formula	symmetry	system	observed	functional	average volume per atom [Å3/atom]
GaAlS<sub>2</sub>Se	Cm	-	-	DFT-LDA	21.6
Fe<sub>2</sub>AlV	Cmmm	-	-	GGA-PBEsol	11.3
NbRh2Pd	P4/mmm	-	-	r²SCAN-L	15.0
InAl2GaBAs5	Cm	-	-	GGA-PBEsol	21.6
CaTi<sub>2</sub>Ir<sub>2</sub>	I4/mmm	P = 2.5 GPa	-	SevenNet-l3i5 (machine-learned potential)	19.4
TiCuB	Cmcm	-	-	BEEF-vdW	11.1
InGa<sub>2</sub>PSb<sub>2</sub>	P3m1	P = 6 GPa	-	rMS-RPBEl	25.8
TaW	P4/nmm	-	-	MS1	16.5
Pb6ZnS2Se5	R3m	-	-	DFT-LDA	31.6
Cu<sub>5</sub>In	P-6m2	-	-	PET-MAD-S 1.6 (machine-learned potential)	13.6
Lu<sub>2</sub>C<sub>3</sub>N<sub>6</sub>	R32	-	volume 15.16 Å³/atom (293 K, diffraction)	HSE	15.4
LaYAgMg	P4mm	-	-	r²SCAN	27.4